Within PET-MAD-S 1.6 (machine-learned potential), rhombohedral HfZrTi2N4 [R-3m, no. 166] is found to have a polycrystalline shear modulus in the Voigt-Reuss-Hill approximation of 143.7 GPa, a VRH Young's modulus of 356.6 GPa, an elastic stiffness coefficient c11 of 403.2 GPa, an elastic stiffness coefficient c12 of 118.9 GPa, an elastic stiffness coefficient c13 of 158.9 GPa and an elastic stiffness coefficient c33 of 384.8 GPa.
Within r²SCAN+D3(BJ), trigonal HfSnSe4 [P-3m1, no. 164] is found to have a calculated largest Eg near the Fermi energy of 0.774 eV and a calculated occupied-unoccupied gap of 0.774 eV.
Cd2SSe [R3m] was studied in PBEsol, where its lattice parameter a equals 4.201 Å and its c-axis length equals 20.62 Å.
Within r²SCAN+rVV10, a sheet of CrSiTe3 [R-3] (1 layer) (remark: doubtful: the k-points may have missed a band edge, or a crossing of bands) is found to have an EA of 4.3 eV.
The point defect V(O)^{×} (site 1 of 2) in hexagonal silicon(IV) oxide (SiO2) [P6_322, no. 182] (periodic cell with 36 atoms) was studied in PBEsol (remark: doubtful: the cell's symmetry or starting geometry may have kept it from a lower structure), where its average displacement of first-nearest-neighbor atoms away from the defect site equals -0.314 Å and its max. displacement of host atoms equals 0.638 Å.
monoclinic ordered W0.5Mo0.5S2 [Cm, no. 8] was studied in HSE06@PBE, where its calculated band gap equals 1.3 eV. Experimentally, W0.5Mo0.5S2 (alloy, P63/mmc) has a band gap of 1.4 eV (photoluminescence at ambient conditions).
Within RPBE+D3, a (10-10) slab of hcp elemental cadmium [P6_3/mmc, no. 194] (film 12.7 angstroms in thickness) is found to have an average DOS within approximately ±0.4 eV of the Fermi level of 0.310 states/eV per atom.
The point defect V(Si)^{×} (6-fold site) in hexagonal TiReSi [P-62m, no. 189] (vs. pure elements, 27 atoms/cell) was studied in r2SCAN, where its formation energy E_f equals 4.7 eV.
Within TPSS, a (10-10) slab of trigonal Pb3S2Se [P-3m1, no. 164] (film 11.0 angstroms in thickness) is found to have an EA of 3.9 eV.
A (111) slab of cubic LuIn3 [Pm-3m, no. 221] (film 10.3 angstroms in thickness) was studied in PBE, where its work function Φ equals 4.0 eV.
Within LDA, the (110) surface of anatase IrO2 [I41/amd] (5.5 Å film) is found to have a valence band maximum below the vacuum level of 5.8 eV.
tetragonal Ta2Se8I [I422, no. 97] was studied in r2SCAN (remark: doubtful: it includes the strain energy of another functional's geometry), where its heat of formation equals -0.6 eV/atom.
Within PBE, orthorhombic Be2Zn2Se3Te [Pmm2, no. 25] is found to have a calculated band gap of 1.5 eV.
A neutral N vacancy in rock-salt TiN [Fm-3m] (32-atom cell) was studied in PW91, where its average DOS within approximately ±0.4 eV of the Fermi level equals 0.415 states/eV per atom.
Within PBE, the point defect Ca(La) in rhombohedral Sr2LaRuO6 [R-3, no. 148] (1 of 4 replaced) (remark: not the ground state; doubtful) is found to have a M_tot per cell of 11 Bohr magnetons.
Within PBEsol, Cu substituting for Cd (next to 1 S and 3 Se) in HgCd2S2Se [P3m1] (1 in 8) (remark: doubtful) is found to have a M_tot per cell of 0.444 Bohr magnetons and a max. atomic spin moment ms of 0.124 Bohr magnetons.